Calculated properties

Crystal  Space group  Case  measured  Functional  Remark  Result
Cu2Ga2SO3  Cm  -  -  r²SCAN  -  calculated smallest direct gap 0.772 eV
Rb3SbSe4  I-43m  -  -  GW (G0W0@PBE)  -  calculated band gap 3.18 eV
Ti4C  I4_1/amd  -  -  PBEsol  -  formation energy -0.30 eV per atom
PdGaTe4  P-1  -  -  r²SCAN  doubtful: this method may have relaxed the cell to another structure than the given one  volume 26.0 Å³ per atom
LaRhAs  I4_1md  -  volume 21.84 Å³/atom (diffraction)  SCAN+rVV10  -  volume 21.6 Å³ per atom
Nb4N5  I4/m  uniaxially strained by -0.75% along [100]  -  r²SCAN  -  density of states within about 0.2 eV of the Fermi level 0.198 states/eV per atom; energy relative to the unstrained cell 0.977 meV/atom; uniaxial stress, positive in tension -3.740 GPa
TlCuSe  P4/nmm  -  -  LDA  doubtful: it relaxed to a cell whose proportions differ from the given one's by over 8%  hole mass (harmonic mean over directions) 0.505 m_e
K2SrSiO4  I-42m  -  -  SOGGA11  -  formation energy -1.98 eV per atom
AuMg3Zn2  Amm2  -  -  PET-OMat-S (machine-learned potential)  -  formation energy -0.25 eV per atom
LiInSeTe  R3m  -  -  SCAN0  -  volume 29.3 Å³ per atom
Ba2MgO3  P-3m1  -  -  PBEsol+D3(BJ)  doubtful: the cell is unstable against strain in DFT  shear modulus (Hill average) 28.25 GPa; Young's modulus (Hill average) 77.07 GPa; elastic constant C11 111.2 GPa; elastic constant C12 90.00 GPa; elastic constant C13 68.15 GPa; elastic constant C33 185.1 GPa
orthorhombic GeSe  -  -  band gap 1.2 eV (optical)  SCAN  -  calculated band gap 0.99 eV